Compound; Space group; Case; Theory; Remark; Result; measured
BaSrZr2O6; Pmm2; -; RPBE; -; volume 15.2 Å3/atom; -
PdSb2; Pa-3; -1% uniaxial strain along [110]; CHGNet 0.3.0 (machine-learned potential); -; "strain-induced change in total energy 0.140 meV atom⁻¹; uniaxial stress (+ tensile, − compressive) -0.163 GPa"; -
V3CrPt2Ni10; Pmm2; -; DFT-PBE; -; net magnetization 0.10 Bohr magnetons per atom; -
AlSb; F-43m; -; PET-OMAD-S (machine-learned potential); -; volume 29.2 Å3/atom; volume 28.86 Å³/atom (diffraction)
elpasolite (K2NaAlF6); -; +1% (110) biaxial strain; HSE06@PBE; -; calculated smallest direct gap 9.313 eV; -
ScFe3Pt3P4; Amm2; ferromagnetic configuration; DFT-PBEsol; -; net magnetization 0.10 Bohr magnetons per atom; -
K2AgBi; Cmcm; -0.75% axial strain in the [100] direction; GLLB-SC; -; average electron effective mass 0.21 m0; -
HfGeO4; I-4m2; -; r²SCAN+rVV10; -; direction-averaged hole mass m_h (harmonic mean) 3.810 m0; -
ScAl6C2Te2; Pm; -; DFT-r2SCAN; doubtful: it includes the strain energy of another functional's geometry; E_form -0.04 eV per atom; -
Fe2PtPd3Ni2; Amm2; -; DFT-PBEsol; -; "a-axis length 3.663 angstrom; cell length b 7.533 angstrom; cell length c 7.546 angstrom; volumetric mass density 11.86 g cm⁻³; avg. NN distance r_NN 2.575 angstrom; shortest Pd–X distance (X in the first shell) 2.573 angstrom"; -
CaZn2Sb2; P-3m1; 1.5 GPa; PET-OMAD-S (machine-learned potential); -; volume 24.0 Å3/atom; CaZn2Sb2 (P-3m1) at ambient pressure: volume 25.50 Å³/atom (diffraction)
TaVS5; Pm; in the TaNbS5 lattice; DFT-PBE; -; "density of states within about 0.2 eV of the Fermi energy 0.623 states/eV per atom; spin polarization around the Fermi energy 38.99 %; maximum site-projected spin moment 0.859 μ_B"; -
TaN; I41md; -; DFT-r2SCAN; -; "a-axis length 2.901 angstrom; cell length c 10.24 angstrom; volumetric mass density 15.02 g cm⁻³; avg. NN distance r_NN 2.215 angstrom; shortest Ta–X distance (X in the first shell) 2.215 angstrom; longest center-to-vertex distance in the Ta coordination polyhedron 2.254 angstrom"; TaN (phase not stated): density 14.1 g/cm³ (X-ray density)
ScTaO4; Cmmm; +0.8% (001) biaxial strain; DFT-PBEsol; -; "strain-induced change in total energy 1.444 meV atom⁻¹; direction-averaged in-plane stress σ_ip (positive for tension) 2.766 GPa"; -
wurtzite HgTe; P63mc; input geometry: Cmc2_1, No. 36; PBE+D3; -; energy relative to wurtzite 0.00 meV atom⁻¹; -
Ba2ScTaO6; P4/mmm; -; HSEsol; -; calculated electronic band gap 2.23 eV; Ba2ScTaO6 (Fm-3m): band gap 4.66 eV (powder, diffuse reflectance)
Fe2CoAu; P4/mmm; -4.5% (110) biaxial strain; SevenNet-l3i5 (machine-learned potential); doubtful: it relaxed to a cell whose proportions differ from the given one's by over 8%; "strain-induced change in total energy 47.64 meV atom⁻¹; direction-averaged in-plane stress σ_ip (positive for tension) -13.20 GPa"; -
MgZnSe2; Cm; (100) in-plane biaxial strain of +1.6%, no out-of-plane cell relaxation; LAK; -; average electron effective mass 0.19 m0; -
VAsO5; P-1; -; PBE+D3(BJ); -; calculated smallest direct gap 1.409 eV; -
Ce2RuFeSi2; P-4m2; -; PET-OMat-S (machine-learned potential); -; volume 19.1 Å3/atom; -
GeSiO4; I-4; in the SnSiO4 lattice; DFT-PBEsol; -; lowest Γ-point phonon frequency excluding acoustic modes (imaginary reported as negative) 103.9 cm-1; -
HfMoN2; P-6m2; -; WC; -; incompressibility 258 GPa; -
Sc2YN3; C2/m; -; DFT (LDA); doubtful: it includes the strain energy of another functional's geometry; E_form -2.24 eV per atom; -
WO3; P-421m; -1% (001) biaxial strain; PET-OMat-S (machine-learned potential); doubtful; volume 14.2 Å3/atom; unstrained WO3 (P21/c): volume 13.22 Å³/atom (diffraction)